- W2S3Se (Pmm2), uniaxial strain ∥ [001]: -1%: GFN1-xTB (tight binding) calculated band gap 1.63 eV
- Co2ZrSi2 (I4/mmm), +0.75% [100]/[001] shear strain: DFT (PBE) density of states within about 0.2 eV of the Fermi level 0.524 states/eV per atom, energy relative to the unstrained cell 0.277 meV/atom, shear stress 0.880 GPa
- 21R-SiC (R3m), +3.6% biaxial strain in the (0001) plane, other dimensions held: GFN1-xTB (tight binding) mean electron effective mass 0.59 electron masses [measured: unstrained SiC (phase not stated): electron mass = 0.6 m_e (mean value)]
- distrontium rhodate (Sr2RhO4) (I4/mmm), at p = 3 GPa: DFT (PBE) change in volume -2.261 %
- PtCoOSe (R3m): PW91 (remark: doubtful) density of states within about 0.2 eV of the Fermi level 0.490 states/eV per atom
- SrCaNb2O6 (Imm2): SevenNet-l3i5 (machine-learned potential) volume 13.2 Å³ per atom
- GeSn5N8 (Pm): PET-MAD-S 1.6 (machine-learned potential) volume 15.9 Å³ per atom
- SnSiO4 (F-43m): HSE06 hybrid DFT calculated band gap 4.40 eV
- wurtzite aluminum nitride: r2SCAN meta-GGA elastic constant C33 384.7 GPa, elastic constant C44 123.3 GPa, Poisson's ratio (Hill average) 0.239, Vickers hardness (empirical estimate) 20.06 GPa, longitudinal speed of sound in a polycrystal 10.89 km/s, transverse speed of sound in a polycrystal 6.373 km/s [measured: C33 = 395 GPa (wurtzite), C44 = 118 GPa, Poisson's ratio = 0.239 (wurtzite), Knoop hardness = 1230 kgf/mm² (100 g load), longitudinal speed of sound = 10400 m/s (single crystal, thickness extensional mode), transverse speed of sound = 6333 m/s (wurtzite)]
- CuSe3 (P4/mmm): DFT-LDA formation energy 0.10 eV per atom
- Ga2TeSe (P-6m2), biaxially strained by +1.2% in the (0001) plane: SCAN (remark: doubtful: the gap is so narrow that the bands may be crossed or inverted) calculated smallest direct gap 0.070 eV [measured: GaTe0.5Se0.5 (alloy, monoclinic, C2/m): band gap = 1.8 eV (nanostructure, photoluminescence)]
- LiLa2RuO6 (P21/c), +1.5% biaxial (100) strain at constant perpendicular cell length: DFT (PBE) (remark: not the ground state) net magnetic moment 0.30 μB per atom
- Sb2Se2Te, sheet, -0.8% biaxial strain in its plane: DFT-LDA (remark: doubtful) ionization potential 5.55 eV
- Mn2PtNi5 (Pmmm), uniaxial strain ∥ [100]: +1%: PET-OMat-S (machine-learned potential) energy relative to the unstrained cell 0.529 meV/atom, uniaxial stress, positive in tension 1.490 GPa
- Ge5Si3 (P3m1), +2.4% uniaxial strain along [1-100]: GFN1-xTB (tight binding) lowest optical phonon at the zone centre (negative if imaginary) 44.84 cm⁻¹
- Sc2InN3 (C2/m): DFT (PBE) lattice constant a 16.76 Å, lattice constant b 3.240 Å, lattice constant c 5.612 Å, density 5.694 g/cm³, mean distance to the nearest neighbour 2.253 Å, β of the conventional cell 109.1 °